## θ-TaN [P-6m2]
GGA-PBEsol results
compression modulus: 366 GPa
expt.: bulk modulus = 351 GPa (powder, in situ high-pressure X-ray diffraction)

## Sr2ZrPbO6 [Pmm2]
GGA-PBE results
harmonic average of the effective mass of holes over crystal directions: 1.881 m_0

## ScNbO$_{4}$ (scandium niobate) [P-4m2, tetragonal]
r²SCAN results
remark: doubtful
effective mass of electrons: 0.67 m_0

## Mn3Fe4Co [C2/m]
GGA-PBEsol results
density of electronic states g(E) within roughly 0.2 eV on either side of the Fermi level: 1.008 states/eV per atom
spin polarization P close to the Fermi level: 47.17 %
max. atomic spin moment m$_{s}$: 2.328 Bohr magnetons

## Al$_{4}$MnNiRh$_{2}$ [Cmmm, orthorhombic]
SevenNet-l3i5 (machine-learned potential) results
lowest ω$_{opt}$(Γ) (< 0 if imaginary): 83.39 cm^-1

## wurtzite GaN [P63mc], at 2.5 GPa
GGA-PBE results
remark: without LO-TO splitting
highest optical phonon frequency at Γ: 666 cm^-1
expt.: GaN (P63mc) at ambient pressure: highest zone-centre phonon = 692 cm⁻¹ (300 K, inelastic x-ray scattering)

## AgCl$_{6}$Cs$_{2}$Ga [P-3m1, trigonal], +0.8% uniaxial strain along [0001]
GGA-PBE results
atomic volume: 32 Å^3/atom

## HfV [P-6m2, hexagonal]
LAK results
remark: doubtful: it includes the strain energy of another functional's geometry
enthalpy of formation: 0.4 eV per atom

## ordered PbZr$_{0.5}$Ti$_{0.5}$O$_{3}$ [I4mm, tetragonal]
GGA-PBEsol results
enthalpy of formation: -2.5 eV per atom

## Cd$_{3}$S$_{2}$Se [Cm, monoclinic]
PBE0@PBE results
computed minimum direct band gap: 2.424 eV

## AlAsIn$_{5}$P$_{5}$ [P3m1, trigonal], +0.8% uniaxial strain along [1-100]
r²SCAN results
effective mass of electrons: 0.08 m_0

## ordered W$_{0.5}$Mo$_{0.5}$S$_{0.75}$Te$_{1.25}$ [Pm, monoclinic], -3.6% biaxial strain in the (001) plane, other dimensions held
rev-vdW-DF2 results
average in-plane normal stress (+ tensile, − compressive): -8.474 GPa